First-principles data

Compound, Theory, Calculated band gap [eV], observed
palmierite-type strontium orthovanadate, evGW0@PBEsol, 6.7, "optical gap = 3.75 eV (powder, diffuse reflectance edge)"